Compound & Space group & System & Functional & Remark & Result & experimental value \\
\hline
AuInCl₄ & C2/m & - & PET-OMAD-S+D3(BJ) (machine-learned potential) & without LO-TO splitting & ω_max(Γ) 276 cm-1 & - \\
Nb₂MoRu₉ & P4/mmm & ε_biax = -1.5% in the (110) plane & DFT-r2SCAN & - & volume 14.1 Å^3/atom & - \\
MoPI & P-6m2 & at p = 3 GPa & PW91 & - & computed bandgap 0.00 eV & - \\
AlB3N4 & Imm2 & at 4.5 GPa & PBE+D3(BJ) & doubtful & electron effective mass m* 0.75 m_e & - \\
RbLuAsI & R3m & at 4 GPa & SCAN & - & volume 30.4 Å^3/atom & - \\
Al5P2As3 & I-4m2 & - & MACE-MPA-0 (machine-learned potential) & - & volume 22.2 Å^3/atom & - \\
Ta₆VSiC₄ & P-6m2 & - & PET-OMat-S (machine-learned potential) & - & bulk modulus K 239 GPa & - \\
In₂Al₂AsSb₃ & R3m & - & DFT-PBE & - & min. optical phonon freq. at Γ (imag. as negative) 29.17 cm-1 & - \\
NbW₂MoSe₈ & Pmm2 & -1.2% axial strain in the [001] direction & GFN1-xTB (tight binding) & doubtful: the average over energy may be far from the value at the Fermi level itself, and can even change the other way & electronic DOS in a window of about ±0.4 eV centered on the Fermi energy 0.308 states/eV per atom & - \\
Si₅C₄Sn & R3m & at p = 15 GPa & GFN1-xTB (tight binding) & - & electronic DOS in a window of about ±0.2 eV centered on the Fermi energy 0.308 states/eV per atom & - \\
TiSi & Cmmm & +2% uniaxial strain along [001], other dimensions held & revPBE & - & computed bandgap 0.00 eV & unstrained TiSi (Pnma): band gap = 0 eV (metallic, no gap) \\
GaAl₂Sb₂As & P3m1 & ε_biax = +3% in the (10-10) plane & DFT-PBE & - & volume 29.0 Å^3/atom & - \\
Co₂GeSi & P2₁ & - & PET-OMat-S (machine-learned potential) & - & E_form -0.38 eV/atom & - \\
In₃MnF₆ & P4/mnc & - & PBE+U & - & net magnetization 0.40 μ_B/atom & - \\
Y₃Al₂BN₆ & P3m1 & - & DFT-r2SCAN & - & hole effective mass (harmonic mean over directions) 2.099 m_e & - \\
sodium indate & R-3m & - & revPBE+D3 & doubtful & hole effective mass (harmonic mean over directions) 1.642 m_e & - \\
Au₂CuSn₃ & C2/m & ε_biax = +1% in the (001) plane & PET-MAD-S 1.6 (machine-learned potential) & - & volume 21.7 Å^3/atom & - \\
ScAlGa₆O₁₂ & P1 & - & DFT-PBE & - & largest Ga–ligand distance in the first coordination shell 2.270 Å & - \\
CuAlCr₄S₈ & F-43m & - & DFT-PBE & - & volume 17.7 Å^3/atom & - \\
Sr₂Zr₂O₃Te₃ & Pmmm & - & DFT-PBE & - & volume 25.2 Å^3/atom & - \\
BaSnZr₂O₆ & Pmm2 & - & DFT-PBE & - & computed bandgap 2.91 eV & - \\
Na₃TlCoO₃ & Cc & - & DFT-r2SCAN & - & net magnetization 0.38 μ_B/atom & - \\
CoPd & R-3m & ε_biax = +1.5% in the (10-10) plane & EAM (force field) & - & volume 13.4 Å^3/atom & - \\
perovskite SrBiO₃ & - & ε_biax = +3% in the (001) plane & DFT-r2SCAN & - & lattice parameter a 6.136 Å; lattice constant b 6.324 Å; c lattice constant 10.39 Å; mass per unit volume 7.075 g/cm3; mean nearest-neighbour distance 2.247 Å; minimum distance from Bi to its nearest neighbors 2.116 Å & SrBiO3 (P21/c): a = 5.948 Å (diffraction refinement in P21/n, on the paper's own axes) \\
Mn2HgCd & Fm-3m & - & DFT-PBE & - & volume 17.9 Å^3/atom & - \\
ScAlO3 & Imma & - & mBJ & - & hole effective mass (harmonic mean over directions) 1.642 m_e & - \\
Cd₂Zn₂S₃Se & P3m1 & - & Stillinger-Weber (force field) & without LO-TO splitting & ω_max(Γ) 445 cm-1 & - \\
InBP₂ & P-4m2 & - & DFT-PBE & - & E_form 0.06 eV/atom & - \\
Al₂SiO₅ & C2/c & - & RPBE & doubtful: it includes the strain energy of another functional's geometry & energy relative to the P-1 phase 75.10 meV atom⁻¹ & - \\
MgPtAgGa & F-43m & at 8 GPa & DFT-PBEsol & - & volume 15.0 Å^3/atom & - \\
AgCuAl₆ & P4/mmm & ε_biax = +1.6% in the (001) plane & DFT-PBE & - & electronic DOS in a window of about ±0.2 eV centered on the Fermi energy 0.367 states/eV per atom & - \\
Li₃AgH₄ & R-3m & - & DFT-PBEsol & - & hole effective mass (harmonic mean over directions) 0.176 m_e & - \\